{"compound": "greigite (iron(II,III) sulfide)", "method": "r2SCAN", "volume [Å³ per atom]": 17.3, "lab value": "volume 17.20 Å³/atom (diffraction)"}
{"compound": "monoclinic ZrTiSe4S2", "space_group": "#6", "method": "vdW-DF-cx", "volume [Å³ per atom]": 21.0}
{"compound": "triclinic ThTaO4Cl", "space_group": "#2", "method": "r2SCAN", "volume [Å³ per atom]": 18.3}
{"compound": "orthorhombic Cr2S2Cl", "space_group": "#62", "method": "r2SCAN", "volume [Å³ per atom]": 18.9}
{"compound": "hexagonal barium sulphide", "space_group": "#194", "method": "r2SCAN+rVV10", "volume [Å³ per atom]": 32.1, "lab value": "BaS (Fm-3m): volume 32.58 Å³/atom (diffraction)"}
{"compound": "orthorhombic CsU2O6", "space_group": "#74", "method": "r2SCAN+U", "volume [Å³ per atom]": 19.6, "lab value": "CsU2O6 (R-3): volume 18.29 Å³/atom (diffraction)"}
{"compound": "hexagonal LiMgB", "space_group": "#194", "method": "r2SCAN", "volume [Å³ per atom]": 15.5}
{"compound": "orthorhombic Ca3La3Sb4", "space_group": "#38", "method": "r2SCAN", "volume [Å³ per atom]": 32.4}
{"compound": "orthorhombic RaCaSn", "space_group": "#62", "method": "PBE", "volume [Å³ per atom]": 40.3}
{"compound": "monoclinic Ag2Fe2SeS3", "space_group": "#4", "method": "r2SCAN", "volume [Å³ per atom]": 21.6}
{"compound": "orthorhombic La2PtGe6", "space_group": "#38", "method": "r2SCAN", "volume [Å³ per atom]": 22.2}
{"compound": "ThZnSbN", "space_group": "P4/nmm", "method": "r2SCAN", "volume [Å³ per atom]": 21.2}